crystal	space group	method	volume [Å³/atom]	lab value
monoclinic HoNaGe2Te4	Pm, monoclinic	r²SCAN+rVV10	29.5	-
rhombohedral Cu6Te3S	R3c, rhombohedral	r²SCANh	18.9	-
tetragonal Zr2Si2SbTe	P4/nmm, tetragonal	DFT-r2SCAN	20.7	-
trigonal In3SbTe2	P-3m1, trigonal	r²SCAN+rVV10	28.9	-
BaTb2Ir6	P-3m1	DFT-r2SCAN	18.7	-
orthorhombic Ga2Cu2Ca2Ba2O6SeS	Pmma, orthorhombic	HSE06+D3	14.3	-
orthorhombic BaCsH3	Pnma, orthorhombic	DFT-r2SCAN	27.3	-
MoO3	P63cm	DFT-r2SCAN	15.3	MoO3 (Pnma): volume 12.69 Å³/atom (diffraction)
La2Pt6Si	P-3m1	DFT-r2SCAN	18.8	-
triclinic Ga14InAuO24	P1, triclinic	r²SCANh	10.9	-
tetragonal Ga6AgSr	P4/mmm, tetragonal	DFT-r2SCAN	20.3	-
tetragonal ScBiO4	I41/a, tetragonal	DFT-r2SCAN	16.3	-
Cs2Hf2O5	C2/m	r²SCAN+rVV10	20.0	-
tetragonal SnY2BaOS	P4/nmm, tetragonal	r²SCAN+rVV10	25.3	-
tetragonal CdTi2Sb3	P-4m2, tetragonal	DFT-r2SCAN	21.6	-
trigonal AlSi2S	P-3m1, trigonal	DFT-HSE06	22.3	-
tetragonal Ga2ZnZr	P4/mmm, tetragonal	DFT-r2SCAN	16.5	-
triclinic Ti3Al5O13	P-1, triclinic	BEEF-vdW	9.7	-
TlInP2	P-4m2	r²SCAN+rVV10	26.3	-
trigonal NiSbAsO6	P312, trigonal	DFT-HSE06	10.6	-
orthorhombic Li2Te·2H2O	Cmmm, orthorhombic	r²SCAN+rVV10	12.6	-
Pb5Ta4O15	P-3m1	DFT-HSE06	13.6	-
tetragonal GaCuCl4	P-42c, tetragonal	DFT-HSE06	27.1	volume 24.90 Å³/atom (288 K, diffraction)
monoclinic TiAl13O7N9	Pm, monoclinic	DFT-r2SCAN	10.3	-